Simulation summary

We ran DFT-r2SCAN on monoclinic Cs₂Rb₃PuO₆ (C2/m) and found that its total magnetic moment per atom is 0.08 μB/atom.
When hexagonal SrCa₁₁ (P6/mmm) is calculated with DFT-r2SCAN, the total magnetic moment per atom is 0.05 μB/atom.
When LiTlPaTe3 (P21/m) is calculated with r2SCAN+rVV10, the total magnetic moment per atom is 0.00 μB/atom.
We ran DFT-r2SCAN on tetragonal Ti₅Nb₂Pd (I4/mmm) and found that its total magnetic moment per atom is 0.00 μB/atom.
When orthorhombic Sr₅Sn₂ (Ibam) is calculated with DFT-r2SCAN, the total magnetic moment per atom is 0.00 μB/atom.
When tetragonal CaMn₂F₆ (P4₂/mnm) is calculated with r2SCAN+U, the total magnetic moment per atom is 0.00 μB/atom.
When monoclinic Hf₂ZrCo₄As₄ (Pm) is calculated with DFT-r2SCAN, the total magnetic moment per atom is 0.00 μB/atom.
When monoclinic Y₅Pd₂ (C2/c) is calculated with DFT-r2SCAN, the total magnetic moment per atom is 0.05 μB/atom.
When monoclinic ZnCo₃(P₂O₇)₂ (P2₁/c) is calculated with r2SCAN+U, the total magnetic moment per atom is 0.00 μB/atom.
When Co2FeGe (P4/mmm) is calculated with DFT-r2SCAN, the total magnetic moment per atom is 1.47 μB/atom. In experiments on Co2FeGe (full-Heusler, Fm-3m), the saturation moment per atom is 1.425 μB.
When tetragonal WFe₅Al₄ (P4/mmm) is calculated with DFT-r2SCAN, the total magnetic moment per atom is 0.00 μB/atom.
We ran r2SCAN+rVV10 on orthorhombic La₄SnSbO (Cmcm) and found that its total magnetic moment per atom is 0.29 μB/atom.
We ran r2SCAN+rVV10 on tetragonal Cs₅CoO₂Te (P4/mmm) and found that its total magnetic moment per atom is 0.00 μB/atom.
When triclinic VS₄At (P1̄) is calculated with r2SCAN+rVV10, the total magnetic moment per atom is 0.00 μB/atom.
When rhombohedral ScTi₃Fe₈ (R3m) is calculated with DFT-r2SCAN, the total magnetic moment per atom is 1.12 μB/atom.
We ran DFT-r2SCAN on VNi9Sn2 (P4/mmm) and found that its total magnetic moment per atom is 0.00 μB/atom.
When MnCo5Al4 (P4/mmm) is calculated with DFT-r2SCAN, the total magnetic moment per atom is 0.48 μB/atom.
When tetragonal Sc₂FeAuC (P4/mmm) is calculated with DFT-r2SCAN, the total magnetic moment per atom is 0.00 μB/atom.
When orthorhombic La₃Co (Pnma) is calculated with DFT-r2SCAN, the total magnetic moment per atom is 0.11 μB/atom.
We ran DFT-r2SCAN on quaternary Heusler TaFeCoAl and found that its total magnetic moment per atom is 0.00 μB/atom.
We ran DFT-r2SCAN on orthorhombic Hf₃CuZn₃ (Imm2) and found that its total magnetic moment per atom is 0.06 μB/atom.
We ran r2SCAN+U on monoclinic PbCo₂(HPO₃)₃ (Cm) and found that its total magnetic moment per atom is 0.00 μB/atom.
We ran DFT-r2SCAN on tetragonal Pd₂Pt₉Ag (P4/mmm) and found that its total magnetic moment per atom is 0.10 μB/atom.
We ran r2SCAN+rVV10 on Cs2BeCrS4 (Fddd) and found that its total magnetic moment per atom is 0.00 μB/atom.
We ran r2SCAN+rVV10 on Ba4As3 (I-43d) and found that its total magnetic moment per atom is 0.05 μB/atom.
We ran DFT-r2SCAN on monoclinic LiAg₂RuF₈ (P2/m) and found that its total magnetic moment per atom is 0.25 μB/atom.
We ran r2SCAN+rVV10 on Rb2N2Cl (C2/m) and found that its total magnetic moment per atom is 0.00 μB/atom.
When orthorhombic Eu₂MnSbO₇ (Imma) is calculated with r2SCAN+U, the total magnetic moment per atom is 1.45 μB/atom.
When trigonal PbRhTeO₆ (P3̄1c) is calculated with DFT-r2SCAN, the total magnetic moment per atom is 0.00 μB/atom.
When trigonal NaInNpBr₆ (P3̄1c) is calculated with r2SCAN+rVV10, the total magnetic moment per atom is 0.33 μB/atom.
We ran r2SCAN+rVV10 on Cs3Ce2PuTe6 (C2/m) and found that its total magnetic moment per atom is 0.58 μB/atom.
We ran r2SCAN+rVV10 on SrEuH2I2 (P4mm) and found that its total magnetic moment per atom is 1.17 μB/atom.